Computed values

| crystal | symmetry | case | measured | method | remark | result |
|---|---|---|---|---|---|---|
| AlB2-type MgB2 | P6/mmm | - | formation enthalpy -51.5 kJ/mol (calorimetry) | PBEsol | - | formation energy -0.14 eV/atom |
| 21R-SiC | - | - | SiC (P3m1): volume 10.33 Å³/atom (diffraction) | PET-MAD-S 1.6+D3(BJ) (machine-learned potential) | - | volume 10.2 Å³/atom |
| tantalum niobium tungsten carbide Ta₂NbW₂C₅ | R3̄m | at 5 gigapascals | - | PBEsol | - | lattice constant a 3.098 Å; lattice constant c 37.99 Å; density 13.93 g/cm³; mean distance to the nearest neighbour 2.179 Å; shortest distance from Nb to its first shell of neighbours 2.216 Å; longest distance from Nb to its first shell of neighbours 2.216 Å |
| WTaS3Se | P3m1 | - | - | PBE+D3(BJ) | - | density 7.984 g/cm³; mean distance to the nearest neighbour 2.458 Å; lattice constant a 3.256 Å; lattice constant c 12.23 Å; mean distance from the Ta site to its 6 nearest neighbours 2.509 Å |
| Hf₄CN₃ | Cmmm | uniaxially strained by -1.5% along [100] | - | PBEsol | - | lattice constant a 6.297 Å; lattice constant b 9.049 Å; lattice constant c 3.217 Å; density 13.91 g/cm³; mean distance to the nearest neighbour 2.247 Å; shortest distance from Hf to its first shell of neighbours 2.242 Å |
| TaRu2N3 | P-6m2 | - | - | PBE | - | density of states within about 0.2 eV of the Fermi level 0.950 states/eV per atom |
| Sc₂CuSiN₄ | P6̄m2 | - | - | PET-OMAD-S (machine-learned potential) | without LO-TO splitting | highest zone-center phonon frequency 642 cm-1 |
| HfGeO₄ | Pmn2₁ | - | HfGeO4 (I41/a): volume 10.34 Å³/atom (diffraction) | PBEsol | - | volume 10.9 Å³/atom |
| FeHf2NbO8 | Cmm2 | - | - | PET-OMat-S (machine-learned potential) | - | shear modulus (Hill average) 91.48 GPa; Young's modulus (Hill average) 237.3 GPa; Poisson's ratio (Hill average) 0.297; longitudinal speed of sound in a polycrystal 6.636 km/s; transverse speed of sound in a polycrystal 3.564 km/s; elastic Debye temperature 515.0 K |
| SrSnSe₂Te | - | 2D sheet | - | r2SCAN | doubtful | work function 5.52 eV |
| intermetallic Ni₂AgCu₃ | Pm | (001) plane strained biaxially by -1.2% | - | PBEsol | - | density of states within about 0.2 eV of the Fermi level 0.616 states/eV per atom; energy relative to the unstrained cell 3.984 meV/atom; mean in-plane stress, positive in tension -4.274 GPa |
| SnSSe | P3m1 | (0001) plane strained biaxially by +1.2% | - | r²SCAN+D3(BJ) | - | strain normal to the (0001) plane -1.012 % |